Hf4C3Cl2 in P-3m1 by r2SCAN+rVV10 => density 9.88 g/cm3, decomposition energy (negative if stable) 0 meV/atom, cohesive energy (E$_{coh}$) 7.29 eV/atom, total density of states (TDOS) at E$_{F}$ 0.14 per eV per atom
LiCuSe in P4/nmm by r2SCAN => magnetic moment 0.00 μB per atom
ScPd in Pm-3m by r2SCAN => magnetic moment 0.00 μB per atom
NbSe2S2 in P-1 by r2SCAN+rVV10 => mean effective mass m* of the heavier charge carrier 1.04 m₀
InGaSi2S2 in P21/m by HSE06 => computed bandgap energy 1.94 eV
Li$_{2}$Ca$_{3}$C$_{4}$ in I4/mmm by r2SCAN => formation energy -0.07 eV/atom
calcium zirconium borate (CaZr(BO$_{3}$)$_{2}$) in R-3 by HSE06 => computed bandgap energy 6.32 eV
rock-salt yttrium monocarbide by r2SCAN => magnetic moment 0.00 μB per atom
CuHgAlBr$_{6}$ in P1 by HSE06 => computed bandgap energy 3.20 eV
Zr6MoSb2 in P-62m by a learned potential, harmonic, on a structure that the potential relaxed and DFT didn't => MLIP-predicted lowest ω$_{opt}$(Γ) (< 0 if imaginary) 86 cm^-1, MLIP highest zone-center phonon frequency without the non-analytical correction 209 cm^-1, minimum phonon frequency over cell-doubling q-points with a machine-learned interatomic potential (negative values denote imaginary frequencies) 54 cm^-1, largest imaginary phonon frequency from a machine-learning potential (given as negative, 0 if none) 0 cm^-1, highest phonon wavenumber calculated with a machine-learning force field 252 cm^-1, average phonon frequency from a machine-learning interatomic potential 145 cm^-1
ZrB in Cmcm by r2SCAN => density 6.26 g/cm3, decomposition energy (negative if stable) 68 meV/atom, cohesive energy (E$_{coh}$) 6.67 eV/atom, total density of states (TDOS) at E$_{F}$ 0.57 per eV per atom [experiment: ZrB (cubic, Fm-3m): density = 6.7 g/cm³ (theoretical density)]
AgGaSiSe$_{4}$ in I-4 by r2SCAN => computed bandgap energy 2.02 eV [experiment: AgGaSiSe4 (orthorhombic): band gap = 2.63 eV]
SrBiO$_{3}$ in R3 by r2SCAN => total (electronic + ionic) dielectric constant 27.7
BeAs in P4/nmm by r2SCAN+rVV10, from the optical spectrum => intraband plasma frequency 6.86 eV
ScMoO$_{4}$ in C2/m by r2SCAN (remark: without LO-TO splitting) => highest optical phonon frequency at Γ 834 cm^-1
YZnSi in P6$_{3}$/mmc by r2SCAN+rVV10 => hyperbolic bandwidth 0.00 eV, chroma in the L*a*b* color space 6, L* colour parameter 75, red–green coordinate a* -3, yellowness (b*) 5, minimum principal-axis plasma energy ħω_p,min 3.93 eV
cubic antiperovskite La$_{3}$AlN by PBEsol => ω$_{log}$ 12.9 meV, London penetration depth λ$_{L}$ in the clean limit 62 nm, ξ$_{0}$ (clean limit) 2326 nm, twice the first moment of the Eliashberg function α²F(ω) 141 meV²
Ti2CO in R-3m by r2SCAN+rVV10 => volume 9.9 Å³/atom
Li2GeO3 in Cmc21 by PBE0 => computed bandgap energy 6.45 eV [experiment: optical gap = 6.0 eV]
LiHo$_{2}$In in Fm-3m by PBEsol, quasi-harmonic to first order => direction-averaged linear CTE at 300 K from PBEsol 11.3 ×10⁻⁶ K⁻¹, mean linear CTE (300–1000 K, PBEsol) 11.8 ×10⁻⁶ K⁻¹, thermodynamic Gruneisen parameter γ$_{th}$ from PBEsol at T = 300 K 1.11
Cs$_{4}$PtAu$_{3}$ in P-6m2 by r2SCAN+rVV10 => formation energy -0.24 eV/atom
tungsten(VI) oxytetrachloride (WOCl$_{4}$) in I4 by the Bethe-Salpeter equation (on r2SCAN's bands) => S$_{1}$ exciton binding energy (BSE) 1.164 eV, singlet–triplet energy gap ΔE$_{ST}$ 838.0 meV
PbAl$_{3}$Te$_{4}$ in P-3m1 by r2SCAN+rVV10 => density 5.01 g/cm3, decomposition energy (negative if stable) 65 meV/atom, cohesive energy (E$_{coh}$) 3.43 eV/atom
RbAu3Se2 in P-3m1 by r2SCAN (remark: without LO-TO splitting) => highest optical phonon frequency at Γ 241 cm^-1